Task: estimate the vdW-DF result for KTlO in C2/m (+0.8% uniaxial strain along [100]).
Answer: cell volume per atom 25.9 Å³ per atom
Measurements on unstrained KTlO (C2/m) find a volume of 23.41 Å³/atom (diffraction).

Q: What does HSE06 give for LaAlS$_{3}$ in R$\bar{3}$c, no. 167 (+1.5% [1$\bar{1}$00] uniaxial strain)?
A: The cell volume per atom is 20.4 Å³ per atom.

Task: estimate the r2SCAN result for AgGe$_{2}$Te$_{3}$ in C2/c, no. 15 (under biaxial strain of +1% in the (010) plane).
Answer: cell volume per atom 25.9 Å³ per atom

Q: What does HSE06 give for Au3Ag4Cu2Sn3 in P3m1?
A: The cell volume per atom is 18.8 Å³ per atom.

Task: estimate the r2SCAN result for CoNiPd$_{2}$ in P$\bar{6}$m2, no. 187.
Answer: cell volume per atom 13.1 Å³ per atom

Task: estimate the PBEsol result for Sc$_{6}$NiPt$_{3}$Cu$_{6}$ in P$\bar{6}$, no. 174.
Answer: cell volume per atom 16.4 Å³ per atom

Q: What does MACE-MPA-0 (machine-learned potential) give for Nb$_{7}$Ge in I4/mmm, no. 139?
A: The cell volume per atom is 17.7 Å³ per atom.

Q: What does rigid-ion Morse (force field) give for Mg$_{2}$GeO$_{4}$ in Cmc2$_{1}$, no. 36?
A: The cell volume per atom is 9.6 Å³ per atom.
As measured, Mg2GeO4 (Fd-3m) has a volume of 10.01 Å³/atom (diffraction).

Task: estimate the PBEsol result for Mn$_{7}$CuN$_{2}$ in P4/mmm, no. 123 (remark: doubtful).
Answer: cell volume per atom 10.3 Å³ per atom

Task: estimate the HSE06 result for NiPbH$_{6}$ in R$\bar{3}$m, no. 166 (under biaxial strain of -2.4% in the (10$\bar{1}$0) plane).
Answer: cell volume per atom 8.8 Å³ per atom

Q: What does r2SCAN give for Mn$_{4}$NiC$_{2}$As in P$\bar{6}$m2, no. 187 (under biaxial strain of +1.6% in the (11$\bar{2}$0) plane) (remark: doubtful)?
A: The cell volume per atom is 11.3 Å³ per atom.

Q: What does r2SCAN+rVV10 give for ZnMn$_{2}$TiO$_{6}$ in R3, no. 146?
A: The cell volume per atom is 10.1 Å³ per atom.